Computed values

We ran r²SCAN+rVV10 on As9Ga9SZn [R3m, rhombohedral] and found that its volume is 22.2 A^3/atom. We ran DFT (r2SCAN) on FeNiSb4 [P21/c] and found that its volume is 20.9 A^3/atom. We ran hybrid DFT (HSE06) on La2O7Pd2 [Fd-3m, cubic] and found that its volume is 13.0 A^3/atom. When Tl2ZnGeTe4 [I-42m] is calculated with hybrid DFT (HSE06), the volume is 31.6 A^3/atom. When Sc3IrO7 [C2221] is calculated with DFT (r2SCAN), the volume is 11.2 A^3/atom. We ran r²SCAN+rVV10 on Ce3GeTe2 [C2/m, monoclinic] and found that its volume is 31.8 A^3/atom. When SnBi [I-4m2] is calculated with r²SCAN+rVV10, the volume is 30.4 A^3/atom. When SbAs7Te8Se4 [R3m] (no spin) is calculated with HSE06+D3, the volume is 25.2 A^3/atom. We ran r²SCAN+rVV10 on DyS2Tl [R-3m, rhombohedral] and found that its volume is 25.6 A^3/atom. We ran DFT (r2SCAN) on DyGa3 [Pm-3m] and found that its volume is 18.9 A^3/atom. Experiment gives DyGa3 (Pm-3m) a volume of 19.48 Å³/atom (diffraction). When GeNa2O3 [Cmc21, orthorhombic] is calculated with DFT (r2SCAN), the volume is 13.7 A^3/atom. In experiments on GeNa2O3 (Cmc21), the volume is 13.83 Å³/atom (diffraction). We ran DFT (r2SCAN) on C2Mn2Y [Fddd, orthorhombic] and found that its volume is 11.9 A^3/atom. When orthorhombic O7Pb2Sb2 [Ima2, orthorhombic] is calculated with DFT (r2SCAN), the volume is 14.1 A^3/atom. In the lab, it shows a volume of 13.93 Å³/atom (diffraction). We ran DFT (r2SCAN) on AlIrSc [Pnma, orthorhombic] and found that its volume is 17.0 A^3/atom. We ran r²SCAN+rVV10 on Cs3P2 [C2/c, monoclinic] and found that its volume is 37.3 A^3/atom. We ran DFT (r2SCAN) on Pd15Se32V [P-1, triclinic] and found that its volume is 21.0 A^3/atom. We ran hybrid DFT (HSE06) on trirutile-type Al2O6Te and found that its volume is 9.6 A^3/atom. When AgZn2InS4 [I-42m] is calculated with DFT (r2SCAN), the volume is 21.9 A^3/atom. We ran r²SCAN+rVV10 on AlAs3O6 [Cmc21] and found that its volume is 14.4 A^3/atom. When Li2Ni4Si4O13 [P-1] is calculated with r²SCAN+U, the volume is 10.2 A^3/atom. When N7Zr8 [C2/m, monoclinic] is calculated with DFT (r2SCAN), the volume is 12.9 A^3/atom. We ran r²SCAN+D4 on S5Ti [Cmcm, orthorhombic] and found that its volume is 20.4 A^3/atom. When Ag5Se3 [C2/m, monoclinic] is calculated with DFT (r2SCAN), the volume is 22.4 A^3/atom. We ran r²SCAN+rVV10 on Th5Os2 [C2/c] and found that its volume is 27.9 A^3/atom. We ran hybrid DFT (HSE06) on Al2B2BaO7 [R32, rhombohedral] and found that its volume is 14.9 A^3/atom. When Ba7CaFe4Mn4O24 [R3m, rhombohedral] is calculated with DFT (r2SCAN), the volume is 11.9 A^3/atom. When Nb2PdTe6 [C2/m, monoclinic] is calculated with vdW-DF-cx, the volume is 26.0 A^3/atom. When Al12O24RaSe2Sr7 [R3m, rhombohedral] is calculated with DFT (r2SCAN), the volume is 17.8 A^3/atom. We ran r²SCAN+rVV10 on Ge4La3Ru2 [C2/m, monoclinic] and found that its volume is 22.1 A^3/atom. When BiNiSe [P213] is calculated with r²SCAN+rVV10, the volume is 19.8 A^3/atom. We ran DFT (r2SCAN) on SrSc2O [R-3m] and found that its volume is 21.5 A^3/atom. We ran DFT (r2SCAN) on N4Ti5 [I4/m, tetragonal] (no spin) and found that its volume is 10.5 A^3/atom.